Simulation summary

formula & symmetry & system & functional & remark & result & expt. \\
\hline
HfAu₂ & No. 139 & at a pressure of 3 GPa & WC & - & lowest q = 0 optical phonon frequency ν_opt (minus sign if imaginary) 112.9 1/cm & - \\
LaTaN2O & Fmmm & started as Fmmm & MACE-MPA-0 (machine-learned potential) & - & E_f -2.04 eV atom⁻¹ & - \\
Ir2Rh4Al3Sn3 & Pmmm & - & HSE06 hybrid DFT & - & E_f -0.77 eV atom⁻¹ & - \\
Sn₃ZrO & No. 221 & - & MACE-MPA-0 (machine-learned potential) & - & lowest q = 0 optical phonon frequency ν_opt (minus sign if imaginary) 78.12 1/cm & - \\
FrAg₂CuTe₂ & No. 12 & with the lattice vectors of FrAg₂CuSe₂ & HSE06 hybrid DFT & - & theoretical bandgap energy 2.52 eV & - \\
NiZn₃Mn₈O₁₆ & No. 115 & - & PBE+U & - & magnetic moment per atom 0.07 μ_B/atom & - \\
ordered SrTe₀.₂₅Se₀.₇₅ & No. 123 & - & DFT (PBEsol) & - & cell volume per atom 31.5 Å3/atom & - \\
CrIn₁₂ & No. 204 & - & DFT (PBEsol) & not the ground state & B0 45 GPa & - \\
In₃SiSn₄ & No. 65 & - & r2SCAN meta-GGA & - & E_f 0.24 eV atom⁻¹ & - \\
Cu2In2Te3S & C2 & +0.8% uniaxial strain along [001] & DFT (PBEsol) & - & cell volume per atom 27.2 Å3/atom & - \\
GaAl₂P₃ & No. 156 & -1.6% [0001] uniaxial strain & r2SCAN meta-GGA & - & lowest q = 0 optical phonon frequency ν_opt (minus sign if imaginary) 87.86 1/cm & - \\
Nb₂WCo₄Pt & No. 47 & - & r2SCAN meta-GGA & - & calculated density 12.55 g/cm^3; nearest-neighbor distance averaged over all atoms 2.573 Å; lattice parameter a 3.727 Å; lattice constant b 3.800 Å; cell length c 7.481 Å; mean Pt-site bond distance (CN = 12) 2.719 Å & - \\
CaAg₂S₄ & No. 88 & - & HSE06 hybrid DFT & - & theoretical bandgap energy 0.34 eV & - \\
Zr2FeIr & P4/mmm & - & DFT (PBEsol) & doubtful & cell volume per atom 16.6 Å3/atom & - \\
MgCuZn2O4 & I-42m & at 2 GPa & r2SCAN meta-GGA & - & D(E) averaged from about 0.2 eV below to about 0.2 eV above EF 0.598 states/eV per atom; DOS spin polarization near EF -99.91 %; maximum local spin moment 0.602 μB & - \\
In₃S₄ & No. 12 & - & OFR2 & - & cell volume per atom 22.7 Å3/atom & In3S4 (Fd-3m): volume = 22.02 Å³/atom (diffraction) \\
HfNb₂Si₂C₅ & No. 160 & - & DFT (PBEsol) & - & E_f 0.06 eV atom⁻¹ & - \\
Ruddlesden-Popper Sr2TiO4 & I4/mmm & +4.5% uniaxial strain along [110] & rigid-ion Morse (force field) & - & cell volume per atom 14.2 Å3/atom & unstrained Sr2TiO4 (I4/mmm): volume = 13.58 Å³/atom (diffraction) \\
Cs₄BiPO₅ & No. 8 & - & DFT (PBEsol) & - & E_f -1.67 eV atom⁻¹ & - \\
Pb3SnS4 & C2/m & C2/m order with 46% unlike pairs & r2SCAN meta-GGA & - & E − E(C2/m order, 42% unlike pairs) 0.229 meV/atom & - \\
PbLa3Te4 & Cmmm & - & DFT (PBEsol) & - & cell volume per atom 33.0 Å3/atom & - \\
CoNi₅In₂ & No. 139 & - & r2SCAN meta-GGA & - & cell volume per atom 12.8 Å3/atom & - \\
LaY₂In₃Se₆ & No. 15 & - & HSE06 hybrid DFT & - & calculated density 5.280 g/cm^3; nearest-neighbor distance averaged over all atoms 2.968 Å; lattice parameter a 15.64 Å; lattice constant b 12.68 Å; cell length c 7.289 Å; conventional unit cell angle β 98.84 ° & - \\
MnRh₂SO₈ & No. 10 & - & DFT (PBEsol) & - & magnetic moment per atom 0.10 μ_B/atom & - \\